Formula; Symmetry; System; measured; Theory; Result
orthorhombic HgO3Re; Pmmm; -; -; r2SCAN+rVV10; E_f -1.25 eV/atom
rhombohedral FeInO3; R32; -; -; r²SCAN; magnetic moment per atom 0.00 Bohr magnetons per atom
orthorhombic HTlV; Pmmn; -; -; r²SCAN; magnetic moment per atom 0.00 Bohr magnetons per atom
orthorhombic CaMnN2; Fdd2; -; -; r²SCAN; volume 12.5 Å³ per atom
Ta2Ir5Si; P4/mmm; -; -; r²SCAN; "density 18.38 g/cm^3; formation energy with respect to competing phases 140 meV/atom; atomisation energy per atom 7.67 eV/atom; total DOS at the Fermi energy 0.47 per eV per atom"
orthorhombic FeGaMg; Pmma; -; -; r²SCAN; E_f -0.10 eV/atom
monoclinic Ca2Fe2NaNb2O12Y; Cc; -; -; r2SCANh; "site magnetic moment (max.) 3.95 μB; spontaneous magnetization 0.00 T; min(E_non-FM) − E_FM -139 meV per magnetic atom"
orthorhombic Ca9La3N18Ni3TaTi5; Fmm2; -; -; r²SCAN; "shear modulus 46 GPa; Young's modulus 123 GPa"
monoclinic CeO4V; P2/c; -; CeO4V (I41/amd): band gap = 1.8 eV (powder, diffuse reflectance); HSE06; calculated energy band gap 1.31 eV
cubic Bi3GeIn4Li; P-43m; (311) face; -; r2SCAN+rVV10; surface energy per unit area 0.63 J m-2
hexagonal Mg3Mo4N8Ni; P6_3/mmc; -; -; r²SCAN; magnetic moment per atom 0.00 Bohr magnetons per atom
monoclinic AlAsF8; C2/m; -; -; HSE06; calculated energy band gap 7.83 eV
Au2ScRuO6; Imma; -; -; r2SCAN+rVV10; "site magnetic moment (max.) 1.04 μB; spontaneous magnetization 0.00 T; absolute value of the spin polarization at E_F 0.00 %; min(E_non-FM) − E_FM -5 meV per magnetic atom"
monoclinic Cu3GeO5; P2/m; -; -; r²SCAN; "density 6.16 g/cm^3; formation energy with respect to competing phases 50 meV/atom; atomisation energy per atom 4.38 eV/atom"
tetragonal Co10Mn17Si8Sn; I4/mmm; -; -; r²SCAN; "density 7.47 g/cm^3; formation energy with respect to competing phases 60 meV/atom; atomisation energy per atom 4.28 eV/atom; total DOS at the Fermi energy 0.32 per eV per atom"
hexagonal Co3Pt; P-6m2; double counting: fixed, bands: r2scan, kelvin: 600; -; r2SCAN+DMFT at 600 K with a fixed double counting; relative DMFT spectral weight of the magnetic ions at the poorer gap edge (taken as 0 for no gap or a gap set by a wide band) 0.00 %